[r2SCAN+rVV10] Tl2AgAsCl6 in I4/m, No. 87: mean atomic volume = 26 A^3/atom
[r2SCAN+rVV10] YCuTe2 in P-42_1m, No. 113: mean atomic volume = 28 A^3/atom
[r2SCAN] RbOH·H2O in P2_1/c, No. 14: mean atomic volume = 11 A^3/atom
[r2SCAN] NaSrIrH6 in F-43m, No. 216: mean atomic volume = 11 A^3/atom
[r2SCAN] Hf2ZrPt4Sb4 in I-42m, No. 121: mean atomic volume = 23 A^3/atom
[r2SCAN] Mg4Cu2Zn in R-3m: mean atomic volume = 18 A^3/atom
[r2SCAN] K3Cu2RhF9 in P-3m1, No. 164: mean atomic volume = 14 A^3/atom
[r2SCAN] Yb2RhOsO6 in C2/m, No. 12: mean atomic volume = 12 A^3/atom
[r2SCAN] SmHoO2Se in P2_1/m, No. 11: mean atomic volume = 19 A^3/atom
[r2SCAN+U] Bi2MgVO6 in P2_1/c, No. 14: mean atomic volume = 12 A^3/atom
[r2SCAN] Y5Sc3Se8 in R-3m, No. 166: mean atomic volume = 23 A^3/atom
[r2SCAN] KLuP2S6 in P-1, No. 2: mean atomic volume = 24 A^3/atom
[r2SCAN] ThCr2Si2-type TlCo2Se2: mean atomic volume = 21 A^3/atom; vs expt.: volume 19.73 Å³/atom (diffraction)
[r2SCAN+rVV10] AgSn2Sb in R-3m, No. 166: mean atomic volume = 26 A^3/atom
[r2SCAN] Hf4NiZn3 in P4/mmm, No. 123: mean atomic volume = 17 A^3/atom
[r2SCAN] Rb2IF5 in P-1: mean atomic volume = 22 A^3/atom
[r2SCAN] ordered Rb0.5K0.5C in Pnma, No. 62: mean atomic volume = 25 A^3/atom
[r2SCAN+U] KCeCu2Cl8 in P-1, No. 2: mean atomic volume = 29 A^3/atom
[r2SCAN+U] Cu5FeO8 in F-43m, No. 216: mean atomic volume = 10 A^3/atom
[r2SCAN] Nb2Ni9Pd in P4/mmm: mean atomic volume = 12 A^3/atom
[r2SCAN+rVV10] C30H2F20O4Pt in P-1: mean atomic volume = 12 A^3/atom
[r2SCAN+rVV10] Y6Ge2As3Te in C2/m: mean atomic volume = 25 A^3/atom
[r2SCAN+rVV10] CrNb2Te2Se4 in P1: mean atomic volume = 24 A^3/atom
[r2SCAN] Ni7GaP2 in I4/mmm: mean atomic volume = 11 A^3/atom